Calculated properties

HfPtS2Se2 [C2/m] by r2SCAN+rVV10 => volume per atom 22.1 Å3/atom
half-Heusler VFeSb by WC => volume per atom 15.7 Å3/atom
W2SSe3 [P3m1] by vdW-DF2 => volume per atom 22.6 Å3/atom
fcc Au by r²SCAN => volume per atom 17.5 Å3/atom; vs experimental value: volume = 16.96 Å³/atom (diffraction)
HfRhNiZn [I-4m2] by r²SCAN => volume per atom 14.4 Å3/atom
BaN2 [I4/mmm] by r²SCAN => volume per atom 18.4 Å3/atom; vs experimental value: BaN2 (C2/c): volume = 18.39 Å³/atom (295 K, diffraction)
W2N [P63/mmc], +1.6% biaxial strain in the (0001) plane by r²SCAN => volume per atom 12.4 Å3/atom
NaInS2 [C2] by PET-MAD-S 1.6 (machine-learned potential) => volume per atom 23.0 Å3/atom; vs experimental value: NaInS2 (R-3m): volume = 20.76 Å³/atom (diffraction)
Rb2KAu3Bi2 [R-3m], at 2 GPa by r2SCAN+D3(BJ)-ATM+SOC => volume per atom 29.9 Å3/atom
CrB-type NbB [Cmcm], -0.8% biaxial strain in the (001) plane by HSE => volume per atom 11.1 Å3/atom; vs experimental value: unstrained NbB (Cmcm): volume = 11.39 Å³/atom (diffraction)
SnGe2 [P-3m1], -0.5% biaxial strain in the (0001) plane by BEEF-vdW => volume per atom 28.4 Å3/atom
1T-VSe2 [P-3m1] by r2SCAN+rVV10 => volume per atom 20.5 Å3/atom
AgCNS [R3m] by r²SCAN => volume per atom 22.7 Å3/atom; vs experimental value: AgCNS (C2/c): volume = 18.00 Å³/atom (293 K, diffraction)
SnHfSiGeO7 [P1] by r2SCAN+D3(BJ)-ATM => volume per atom 13.0 Å3/atom
CdZnHg2STe3 [Amm2], -2.4% biaxial strain in the (001) plane by vdW-DF2 => volume per atom 34.7 Å3/atom
ZnHfS3 [R-3c] by MACE-MPA-0 (machine-learned potential) => volume per atom 21.1 Å3/atom
SiO2 [Pnma] by r²SCAN => volume per atom 8.4 Å3/atom; vs experimental value: SiO2 (P3221): volume = 12.56 Å³/atom (298 K, diffraction)
Y3AsTe2 [P-3m1], -0.75% biaxial strain in the (0001) plane by HISS+SOC => volume per atom 27.2 Å3/atom
Cs2SrZn2Se3S [Cm] by r²SCAN => volume per atom 30.7 Å3/atom
LiAgB2Te4 [I-4] by vdW-DF3-opt1 => volume per atom 23.3 Å3/atom
BeZnGe2Sb4 [I-4] by GGA-PBEsol => volume per atom 26.5 Å3/atom
Mg2Cd3S5 [I-4m2] by PET-OMAD-S (machine-learned potential) => volume per atom 23.8 Å3/atom
In2Al2PSb3 [R3m], -1% biaxial strain in the (0001) plane by HSE => volume per atom 29.2 Å3/atom
BaBi [C2/m] by GGA-PBEsol => volume per atom 40.3 Å3/atom